Hf6Si2P (P-62m, no. 189) by SOGGA (remark: doubtful: it includes the strain energy of another functional's geometry) → E_f -0.90 eV/atom
Al3NiCa3Si2(10-10) (P-62m, no. 189), 17.7 Å film by HISS → work function 3.08 eV
MoTa2N3(11-20) (P-6m2, no. 187), 4.4 Å film by HISS → work function 4.12 eV
PbBa2F6 (Immm, no. 71) by MGGAC → hole conductivity effective mass (directional harmonic mean) 2.970 m_0
tetragonal strontium hafnate (I4/mcm, no. 140), Pt_{Hf} defect, 25% Pt by HSE06 hybrid DFT (remark: doubtful) → average distance from the impurity site to the 6 nearest atoms 2.006 angstrom, relative change in mean atomic volume -3.026 %
scandium oxyiodide, S_{O} defect (site 2 of 2) in a sheet, 1 in 8 by DFT (PBEsol) (remark: doubtful) → conduction band minimum below the vacuum level 3.91 eV
Sr8Bi4OF2 (I4/mmm), Sn substituting for Bi (14-fold site), 1 in 8 by r2SCAN meta-GGA → lattice parameter along the a axis 4.965 angstrom, lattice parameter c 36.69 angstrom, average distance from the impurity site to the 14 nearest atoms 3.684 angstrom, relative change in mean atomic volume 0.220 %
ZnV4GeC2 (P-6m2, no. 187) by DFT (PBEsol) → C33 299.6 GPa, C44 128.2 GPa, Poisson's ratio from the Hill-averaged bulk and shear moduli 0.240, longitudinal wave speed cL in a polycrystal 7.221 km s⁻¹, isotropic aggregate VS 4.225 km s⁻¹, Debye temperature (elastic) 616.2 K
Sr2Pt3GaSi4 (C222) by DFT (PBEsol) → average DOS within approximately ±0.4 eV of the Fermi level 0.371 states/eV per atom
IrZrP (P31m, no. 157) by optB88-vdW → average DOS within approximately ±0.4 eV of the Fermi level 0.572 states/eV per atom
AlCrGaInO6 (R3, no. 146) by DFT-LDA → orbital moment of the most magnetic element -0.035 μB, Poisson's ratio from the Hill-averaged bulk and shear moduli 0.293, longitudinal wave speed cL in a polycrystal 7.734 km s⁻¹, isotropic aggregate VS 4.182 km s⁻¹, Debye temperature (elastic) 652.0 K
CoRuZrHf(110) (F-43m, no. 216), 6.7 Å film by PET-OMat-S (machine-learned potential) → surface energy σ 1.73 J/m²
K2BC3N3(010) (Fdd2, no. 43), 10.0 Å film by HSE06 hybrid DFT → surface energy σ 0.18 J/m²
Ni5Pd7Co2 (P3m1, no. 156) by SevenNet-l3i5 (machine-learned potential) → E_f 0.07 eV/atom
TiInAgS3(010) (Cmcm, no. 63), 7.6 Å film by DFT (PBEsol) → calculated energy band gap 0.00 eV
Mg2SiTe4 (I-42m, no. 121), As_{Te} defect, 1 in 20 by DFT (PBEsol) → net spin magnetization integrated over the cell 1 μB, maximum site-projected spin moment 0.319 μB
Co5Mn6Ge(010) (Cmmm, no. 65), 12.1 Å film by DFT (PBEsol) → total magnetic moment per atom 1.98 μB per atom
SnPb3Se4 (I4/mmm, no. 139), Va_{Se}^{0} defect (next to 5 Pb and 1 Sn), 32-atom cell, from the pure elements by r2SCAN meta-GGA → formation energy E_f 2.41 eV
NbAlSrO5 (C2/c, no. 15), Ti_{Nb} defect, 1 in 4 by MACE-MPA-0 (machine-learned potential) → substitution energy E_sub 0.43 eV
NbTaCAs (P-3m1, no. 164), Ge_{As} defect, 1 in 8 by DFT (PBEsol) → substitution energy E_sub 0.44 eV
AgCaAsO4 (I-4, no. 82), K_{Ca} defect, 1 in 4 by vdW-DF-cx → net spin magnetization integrated over the cell 0.991 μB, maximum site-projected spin moment 0.381 μB
GaIn3PSb3(010) (Cm, no. 8), 11.1 Å film by HSE06 hybrid DFT → calculated direct gap Eg,dir 1.243 eV
Sn4AgMg5 (P4/mmm, no. 123), H_{i}^{0} defect, 40-atom cell by r2SCAN+SOC → average DOS within approximately ±0.4 eV of the Fermi level 0.382 states/eV per atom
copper germanium sulfide (Imm2, no. 44), Mn_{Ge} defect, 1 in 5 by HSE06 hybrid DFT → average DOS within approximately ±0.4 eV of the Fermi level 0.176 states/eV per atom, spin polarization near the Fermi level 47.12 %, net spin magnetization integrated over the cell 3.234 μB, maximum site-projected spin moment 4.168 μB
ZnCu2O4 (I41/amd, no. 141) by HSE06 hybrid DFT (remark: not the ground state) → calculated max. energy gap near EF 1.672 eV, calculated electronic gap between occupied and empty levels 1.672 eV, maximum site-projected spin moment 1.104 μB
BiCuCaBaO5 (P4mm, no. 99), Ca_{Ba}^{0} defect, 36-atom cell by PBEsol+DMFT (remark: doubtful: the cells may be in different spin or electronic states, so their differences needn't come from the stated change) → largest screened d-shell local moment in the paramagnetic phase 0.037 μB, maximum equal-time d-shell moment 0.463 μB
GaFeV(110) (I4mm, no. 107), 18.1 Å film by r2SCAN+rVV10 → calculated energy band gap 0.00 eV
CuBa2O3 (Immm, no. 71), H_{O} defect (next to 2 Cu), 1 in 15 by vdW-DF (remark: doubtful: it includes the strain energy of another functional's geometry) → substitution energy E_sub 2.68 eV
AuCo4Sc (F-43m, no. 216) by r2SCAN meta-GGA → calculated energy band gap 0.00 eV
MgCa2Ba (C2/m, no. 12), Y_{Ba} defect, 1 in 8 by HSE06 hybrid DFT → substitution energy E_sub 0.23 eV
HgPdCs2Cl6 (I4/mmm, no. 139) by HSE06 hybrid DFT → lattice parameter along the a axis 7.583 angstrom, lattice parameter c 11.08 angstrom, mass density 4.093 g/cc, average nearest-neighbor distance ⟨dNN⟩ 2.616 angstrom, shortest interatomic distance d_min 2.314 angstrom; vs experiment: a = 7.432, c = 10.874 Å (diffraction)
ZnLiNaSe2 (C2/m, no. 12) by HSE06 hybrid DFT → average volume per atom 22.5 Å3/atom